Calculated properties

zinc(II) sulfide (P63mc) ((0001) biaxial strain, ε = +1%) was studied in DFT (r2SCAN), where its total (electronic + ionic) dielectric constant equals 8.7. Experiment gives unstrained ZnS (F-43m) a static permittivity of 8.9 (300 K, oscillator fit to infrared reflectivity).
Within DFT (r2SCAN), NaAgNb6O16 (C2) is found to have a total (electronic + ionic) dielectric constant of 27.0.
Within DFT (r2SCAN), ThLiNTe (R-3m) is found to have a total (electronic + ionic) dielectric constant of 16.7.
Au2InAsS4 (P1) was studied in DFT (r2SCAN) (remark: doubtful: this method may have relaxed the cell to another structure than the given one), where its total (electronic + ionic) dielectric constant equals 10.3.
Within DFT (PBEsol), HgBaRbSb (F-43m) (remark: doubtful) is found to have a total (electronic + ionic) dielectric constant of 30.1.
Within DFT (r2SCAN), NaAgCdSnS4 (I-4) (on the lattice of NaAgZnSnS4) is found to have a total (electronic + ionic) dielectric constant of 8.1.
MoCs2O2S2 (C2/c) ((001) biaxial strain, ε = -3.6%) was studied in DFT (r2SCAN), where its total (electronic + ionic) dielectric constant equals 5.8.
Within DFT (PBEsol), Al2CuLiS4 (I-4) (using the LiCuAl2Se4 cell parameters) is found to have a total (electronic + ionic) dielectric constant of 9.3.
La4S2TeSeH4 (C2/m) was studied in DFT (r2SCAN), where its total (electronic + ionic) dielectric constant equals 15.2.
Zn3Be2SSe4 (R3m) was studied in DFT (PBEsol), where its total (electronic + ionic) dielectric constant equals 9.1.
Within DFT (PBEsol), TlKRb2Br4 (P2/m) is found to have a total (electronic + ionic) dielectric constant of 7.8.
PbAgRbF6 (P312) was studied in DFT (PBEsol) (remark: doubtful), where its total (electronic + ionic) dielectric constant equals 6.2.
ordered BeSe0.5Te0.5 (P-4m2) was studied in r2SCAN+D3(BJ)-ATM, where its total (electronic + ionic) dielectric constant equals 8.0.
Within DFT (PBEsol), Li2KSbS4 (I-42m) is found to have a total (electronic + ionic) dielectric constant of 8.0.
AlGaIn2Sb4 (I-4) was studied in DFT (r2SCAN) (remark: doubtful), where its total (electronic + ionic) dielectric constant equals 15.6.
Within DFT (r2SCAN), barium metatantalate (P-31m) ((11-20) biaxial strain, ε = +3%) is found to have a total (electronic + ionic) dielectric constant of 17.1. When BaTa2O6 (phase not stated) is measured, the static permittivity is 22 (film).
TlCs3F4 (R3m) was studied in DFT (r2SCAN), where its total (electronic + ionic) dielectric constant equals 7.8.
Within DFT (r2SCAN), SrCaMgAsP (Cmc21) is found to have a total (electronic + ionic) dielectric constant of 15.6.
Within DFT (PBEsol), AgLi3Ba4As4 (Imm2) (remark: doubtful) is found to have a total (electronic + ionic) dielectric constant of 27.1.
Within DFT (PBEsol), Cd3SnTe4 (I-42m) is found to have a total (electronic + ionic) dielectric constant of 14.0.
Ag2Sr2AsPO8 (Amm2) was studied in r2SCAN+D3(BJ), where its total (electronic + ionic) dielectric constant equals 10.6.
SrHfO3 (C2/m) was studied in DFT (PBEsol), where its total (electronic + ionic) dielectric constant equals 12.8. In the lab, SrHfO3 (orthorhombic perovskite, Pnma) shows a static permittivity of 26.2 (300 K, parallel-plate capacitance).
Ba3Ca2SnS6 (C2) was studied in DFT (PBEsol), where its total (electronic + ionic) dielectric constant equals 21.3.
Within DFT (PBEsol), PbSnSrTe3 (Imm2) (using the CaSnPbTe3 cell parameters) (remark: doubtful) is found to have a total (electronic + ionic) dielectric constant of 72.3.